First-principles data

* WMo [Cmmm]: PW91 theoretical bandgap 0.0 eV
* rock-salt zirconium mononitride, (001) in-plane biaxial strain of -0.75%: PBE mass density 7.294 g/cc, mean nearest-neighbour distance 2.280 Å, shortest Zr–neighbor distance in the first coordination shell 2.280 Å, longest center-to-vertex distance in the Zr coordination polyhedron 2.305 Å, lattice strain perpendicular to the (001) planes 0.328 %; vs measured: unstrained ZrN (cubic, Fm-3m): density 7.09 g/cm³ (298 K)
* α-tungsten diphosphide: PET-OMAD-S (machine-learned potential) volume 14 Å³ per atom; vs measured: volume 14.60 Å³/atom (diffraction)
* Ba2TiSnO6 [No. 123], ε_[001] = +3%, uniaxial: PBE theoretical smallest direct gap 2.472 eV